DFT results

Pb3 Sn1 Te4 (R3m), no spin | HSEsol | calculated band-gap energy: 0.29 eV
(001)-oriented Ca1 Si1 Sr1 surface (Pnma) | RPBE | H adsorption energy (RPBE): -0.09 eV
Ca2GeO4 (Pnma) | r2SCAN meta-GGA | degree of elongation of the equilibrium particle shape: 1.043 | flatness of the crystal's equilibrium form: 1.12 | fraction of the Wulff shape covered by the predominant {hkl} family: 27 % | average surface energy of the equilibrium crystal shape: 1.08 J/m^2 | ΔEf (5 nm particle): -2.679 eV/atom | Wadell sphericity of the Wulff polyhedron: 0.94
O16 Rh3 Ru1 Sr8 (I-4), neutral O vacancy | r2SCAN meta-GGA | change in net spin moment caused by a single vacancy: 0.10 μB
Al1 U2 (P6/mmm) | r2SCAN meta-GGA | shear modulus G: 41 GPa | modulus of elasticity in tension: 104 GPa
KSnSb (P63mc) | HSE06 hybrid DFT | calculated band-gap energy: 0.78 eV; vs measured: band gap 0.54 eV (powder, diffuse reflectance)
Be1 Mg1 Te2 (I-42d), substitutional Bi on the Mg site | the study of a defect in HSE06 (with r²SCAN+rVV10's lattice and size correction) | HSE06 donor charge transition level below the conduction band minimum: 1.18 eV | acceptor transition level of the defect above the valence band maximum (HSE06): 2.03 eV | distance of the deepest charge transition level from the closer band edge, calculated with HSE06: 1.18 eV
O4 Se1 Te1 (Ima2) | r2SCAN meta-GGA | electronic part of the relative permittivity at the r²SCAN level: 4.26
Co1 Ni2 O24 P6 Ti3 (R3), neutral O vacancy, O-rich | r²SCAN+U | defect formation enthalpy ΔHf: 4.07 eV
(001)-oriented Mg1 Ni2 Si2 surface (I4/mmm), no spin | r2SCAN meta-GGA | surface energy γ: 1.43 J/m^2
(112)-oriented Be3 Pd1 surface (I4/mmm) | r2SCAN meta-GGA | surface energy γ: 1.87 J/m^2
(0001)-oriented Al3 C5 Zr3 surface (P6_3/mmc) | DFT (PBEsol) | surface energy γ: 1.75 J/m^2
(11-20)-oriented Al1 Ga1 Sb2 surface (R3m) | RPBE (remark: on (11−20), next to Al and Sb) | activation barrier Ea for dissociating gaseous H2 on the surface, calculated with the RPBE functional: 1.08 eV | transition-state energy ETS for dissociative adsorption of H2 with the RPBE functional: 1.08 eV | DFT-RPBE energy of side-by-side H2 dissociation products: 0.45 eV
Ag3 Se4 Sn1 (I-42m) | r²SCAN+rVV10 | volume: 26.7 A^3/atom
Co8 Hg1 Nb8 O48 Sr15 (I-4) | r²SCAN+U | shear modulus G: 109 GPa | modulus of elasticity in tension: 273 GPa
Bi4 Ga1 In3 (P-43m) | r²SCAN+rVV10 | mass density: 7.17 g/cc | E_hull (compound itself excluded from the hull): 10 meV atom⁻¹ | E_coh per atom: 2.66 eV/atom | DOS at the Fermi level: 0.04 per eV per atom